formula; space group; expt.; functional; V/N [Å3/atom]
bct Si; I4/mmm, tetragonal; Si (Fd-3m): volume = 20.02 Å³/atom (298 K, diffraction); MS1; 21.3